SOGGA run on La3CSb (Pm-3m) finished: theoretical band gap = 0.0 eV
HISS+SOC run on Zn3SSe2 (I-4m2), (100) face, 3.9 Å thick film finished: theoretical band gap = 3.9 eV
HSEsol run on FeNb8 (Fmmm), (001) face, 6.8 Å thick film finished: theoretical band gap = 0.0 eV
mBEEF run on SrMgPdSi2 (I-4m2), (100) surface, 4.2 Å film finished: theoretical band gap = 0.0 eV
HSE06 run on Sn4GeTe5 (I4), (100) surface, 19.7 Å film finished: theoretical band gap = 0.9 eV
vdW-DF-cx run on Na2H6PtO6 (P-3) finished: theoretical band gap = 2.5 eV
HSE06 run on GaCu2AgSc4 (R-3m), (10-10) face, 4.0 Å thick film finished: theoretical band gap = 0.0 eV
HSE06 run on AuPd, thin (100)-oriented layer, thickness ≈ 9 Å, indexed as {0001} in the underlying hexagonal cell, Ag substituted for the outermost Au finished: theoretical band gap = 0.0 eV
PBEsol run on Zn2Ni2Ge, thin (10-10)-oriented layer, thickness: approx. 14 Å, indexing: ordered cell, substitution: Pd for outermost Ni finished: theoretical band gap = 0.0 eV
HSE06 run on TiPt (P4/mmm), (110) surface, 17.7 Å film finished: theoretical band gap = 0.0 eV
HSE12+SOC run on WTaS3Se (Pm), ultrathin sheet, 3-layer stack finished: theoretical band gap = 0.0 eV
r²SCAN run on Ni6SnSe2 (I4mm) finished: theoretical band gap = 0.0 eV
HSE06 run on Ta4C2SbAs (P-6m2) finished: theoretical band gap = 0.0 eV
PBEsol run on AgMgSr2 (P4/mmm), (110) face, 11.1 Å thick film finished: theoretical band gap = 0.0 eV
mTASK run on GaK (Pnma) finished: theoretical band gap = 0.0 eV
vdW-DF-C09 run on InNi3 (I4/mmm), (100) face, 3.8 Å thick film finished: theoretical band gap = 0.0 eV [experiment: bulk InNi3 (P63/mmc): band gap = 0 eV (a metal, no gap)]
TASK run on Nb2TaO6 (P42/mnm), (101) face, 8.6 Å thick film finished: theoretical band gap = 0.0 eV
HSE06 run on Ru5V4Sc (P4/mmm), (110) face, 6.4 Å thick film finished: theoretical band gap = 0.0 eV
HSE12s run on Ba2RuO2Se2 (C2/m), (010) surface, 8.0 Å film finished: theoretical band gap = 1.0 eV
HISS run on Al2Ta3C (P4132), (001) face, 7.0 Å thick film finished: theoretical band gap = 0.0 eV
PBEsol run on FeCuCa2O3Se (P4/nmm), (100) face, 5.7 Å thick film finished: theoretical band gap = 0.0 eV
HSE06 run on Sc4Co6InGa (P-3m1) (remark: doubtful: it relaxed to a cell whose proportions differ from the given one's by over 8%) finished: theoretical band gap = 0.0 eV
PBEsol run on Al2GaMg2 (P2/m), (001) face, 20.7 Å thick film finished: theoretical band gap = 0.0 eV
HSE06 run on Ge4SSe2Te (Pm) finished: theoretical band gap = 1.3 eV